Simulation summary

We ran r2SCAN meta-GGA on CsTlSe₂H₂ (I4/m) and found that its r2SCAN gap without the coupling is 2.19 eV.
We ran r2SCAN meta-GGA on Ce₂La₂O₅Se₂ (I4/mmm) and found that its r2SCAN gap without the coupling is 0.87 eV.
When Mo₂KRb₃O₈ (P3̄m1) is calculated with r2SCAN meta-GGA, the r2SCAN gap without the coupling is 5.03 eV.
We ran r2SCAN meta-GGA on K₃InAs₂O₈ (C2/m) and found that its r2SCAN gap without the coupling is 3.50 eV.
We ran r2SCAN meta-GGA on MgAc₂N₂Br₂ (I4/mmm) and found that its r2SCAN gap without the coupling is 1.02 eV.
We ran r2SCAN meta-GGA on CdCu₂GeSe₃S (Cm) and found that its r2SCAN gap without the coupling is 0.30 eV.
We ran r2SCAN meta-GGA on Li₃Rb₃Sb₂ (R3̄m) and found that its r2SCAN gap without the coupling is 1.51 eV.
Experimentally, Y2O2S (P-3m1) has a band gap of 4.8 eV. We ran r2SCAN meta-GGA on yttrium oxide sulfide (Y₂O₂S) (Immm) and found that its r2SCAN gap without the coupling is 3.52 eV.
When CuBaSbTe₃ (P2₁/m) is calculated with r2SCAN meta-GGA, the r2SCAN gap without the coupling is 0.57 eV.
When C₄H₃N₃O₄Zn (Pca2₁) is calculated with r2SCAN meta-GGA, the r2SCAN gap without the coupling is 2.59 eV.
Experiment gives As2Se3 (P21/c) a band gap of 1.8 eV. When monoclinic arsenic(III) selenide is calculated with r2SCAN meta-GGA, the r2SCAN gap without the coupling is 1.52 eV.
We ran r2SCAN meta-GGA on PdFr₂Br₆ (Fm3̄m) and found that its r2SCAN gap without the coupling is 0.87 eV.